First-principles data

Crystal	Space group	System	Functional	Calculated smallest direct gap [eV]	experiment
ordered SnGe<sub>1.5</sub>Si<sub>0.5</sub>N<sub>4</sub>	Cm	+1.2% uniaxial strain parallel to [001]	HSE06@PBE	2.225	-
CuAu-ordered GaP<sub>0.5</sub>As<sub>0.5</sub>	-	(001) in-plane biaxial strain of +1%, no out-of-plane cell relaxation	GW (G₀W₀@PBE)	1.114	GaP0.5As0.5 (alloy, F-43m): smallest direct gap = 2.04 eV (polycrystal, 1e+17 carriers per cm³, 300 K, electroreflectance)
ordered Sn<sub>0.25</sub>Ge<sub>0.75</sub>Se	Pm	-	rev-vdW-DF2	0.811	-
InAl2Sb3	P3m1	+0.5% uniaxial strain along [0001]	GW (G₀W₀@PBE)	1.227	-
InGa<sub>5</sub>P<sub>3</sub>As<sub>3</sub>	Pm	+1% uniaxial strain parallel to [001]	PBEsol	0.553	-
Hf3ZrSe8	P2/m	-	mBJ	0.921	-
GaAl3O6	Cm	+2% uniaxial strain along [100]	HSE06@PBE	5.555	GaAl3O6 (alloy, R-3c): band gap = 7.88 eV (film, XPS energy-loss onset)
Al5PAs4	I-4	-1.5% biaxial strain in the (001) plane	HSE06@PBE	2.389	-